First-principles data

Task: estimate the PBEsol result for Mg4Cu2SnGe in No. 187.
Answer: density of states within about 0.2 eV of the Fermi level 0.355 states/eV per atom, shear modulus (Hill average) 17.34 GPa, Young's modulus (Hill average) 47.45 GPa, elastic constant C11 94.73 GPa, elastic constant C12 76.26 GPa and elastic constant C13 34.63 GPa

Task: estimate the r²SCAN result for GaInS2 in No. 160.
Answer: mean electron mass 0.39 electron masses

Q: What does r2SCAN+D3(BJ) give for TaPt2Se4STe in No. 8?
A: The density is 8.723 g/cm³, the mean distance to the nearest neighbour is 2.499 Å, the lattice constant a is 13.57 Å, the lattice constant b is 3.612 Å, the lattice constant c is 8.419 Å and the β of the conventional cell is 105.1 °.

Task: estimate the MGGAC result for LaAuZn2Sn in No. 107 (fixed SrAuZn2Sn cell).
Answer: density of states within about 0.2 eV of the Fermi level 0.400 states/eV per atom

Task: estimate the PBEsol result for Fe3RuPt8 in No. 12 (remark: not the ground state).
Answer: volume 14.1 Å³ per atom

Q: What does r²SCAN give for scandium(III) selenide in No. 148?
A: The hole mass (harmonic mean over directions) is 0.350 m_e.

Task: estimate the PBEsol result for TiTaMnIr in F-43m.
Answer: energy of formation -0.48 eV per atom

Q: What does PBEsol give for VRh2Pt in No. 123?
A: The energy of formation is -0.45 eV per atom.

Task: estimate the PET-MAD-S 1.6 (machine-learned potential) result for MgScPt2Ga2 in No. 164.
Answer: volume 16.6 Å³ per atom

Task: estimate the WC result for niobium monoxide in No. 221 (uniaxial [111] strain of -1%).
Answer: volume 12.3 Å³ per atom
In the lab, unstrained NbO (Pm-3m) shows a volume of 12.44 Å³/atom (diffraction).

Q: What does SevenNet-0 (machine-learned potential) give for BaCdOSe in P63mc?
A: The bulk modulus is 48 GPa.

Task: estimate the PBEsol result for Ag2In2Zr2TeSe5 in No. 6.
Answer: volume 24.9 Å³ per atom

Task: estimate the r2SCAN+D3(BJ) result for ZnN6 in P21/c (-0.75% uniaxial strain along [010]).
Answer: volume 13.4 Å³ per atom

Task: estimate the PET-MAD-S 1.6 (machine-learned potential) result for HfTiRuZn in No. 139.
Answer: lowest optical phonon at the zone centre (negative if imaginary) 99.58 cm⁻¹

Q: What does PBEsol+DMFT give for HfMoGe2 in No. 166?
A: The largest lasting moment of a d shell in the paramagnet is 0.321 μB, the largest instantaneous moment of a d shell is 1.843 μB and the mass enhancement of the quasiparticles is 1.209.

Q: What does LDA give for ScInN2 in No. 25?
A: The calculated band gap is 1.32 eV.

Task: estimate the r²SCAN result for YTlSSe in No. 187 (uniaxial [0001] strain of -2.4%).
Answer: energy relative to the unstrained cell 3.372 meV/atom and uniaxial stress, positive in tension -1.612 GPa

Q: What does SevenNet-l3i5 (machine-learned potential) give for CdPbBr6 in No. 148?
A: The energy of formation is -0.63 eV per atom.

Task: estimate the WC result for NaLiBe2P2 in No. 164.
Answer: mean electron mass 0.40 electron masses

Q: What does PET-OMAD-S (machine-learned potential) give for GaAlS3 in No. 161?
A: The elastic constant C44 is 32.62 GPa, the Poisson's ratio (Hill average) is 0.311, the longitudinal speed of sound in a polycrystal is 6.429 km/s, the transverse speed of sound in a polycrystal is 3.369 km/s and the elastic Debye temperature is 431.9 K.

Task: estimate the r²SCAN result for GaAl4BN6 in No. 8.
Answer: lowest optical phonon at the zone centre (negative if imaginary) -270.4 cm⁻¹, mean electronic relative permittivity 4.561 and long-wavelength refractive index (mean over directions) 2.136

Task: estimate the r²SCAN result for MoRuSi in I4mm.
Answer: resistivity at 300 K 36.3 μΩ cm

Q: What does PET-OMat-S (machine-learned potential) give for CdHg4Se3Te2 in No. 44?
A: The bulk modulus is 37 GPa.

Q: What does MS-PBEl give for Ga4N2PAs in No. 160?
A: The density of states within about 0.2 eV of the Fermi level is 0.070 states/eV per atom.